Q: What does PBE give for KSbSiS4 (space group P2_1)?
A: The mean atomic volume is 28.4 Å³/atom.

Task: estimate the LAK result for RbZn4P3 (space group P4/mmm).
Answer: mean atomic volume 21.3 Å³/atom
Experiment gives it a volume of 20.74 Å³/atom (200 K, diffraction).

Q: What does r²SCAN give for K2FeO3 (space group C2/c)?
A: The mean atomic volume is 15.1 Å³/atom.

Q: What does r²SCAN give for HgHf(BO3)2 (space group R-3)?
A: The mean atomic volume is 11.2 Å³/atom.

Task: estimate the r2SCAN+rVV10 result for MnBr2 (manganese(II) bromide) (space group P-1).
Answer: mean atomic volume 25.9 Å³/atom

Q: What does r2SCAN+rVV10 give for Rb3YCl6 (space group P42/m)?
A: The mean atomic volume is 30.1 Å³/atom.

Q: What does r2SCAN+rVV10 give for BaYCuCoO5 (space group P4/mmm)?
A: The mean atomic volume is 12.3 Å³/atom.

Task: estimate the r2SCAN+rVV10 result for BaGa2Se4 (space group I-4).
Answer: mean atomic volume 29.4 Å³/atom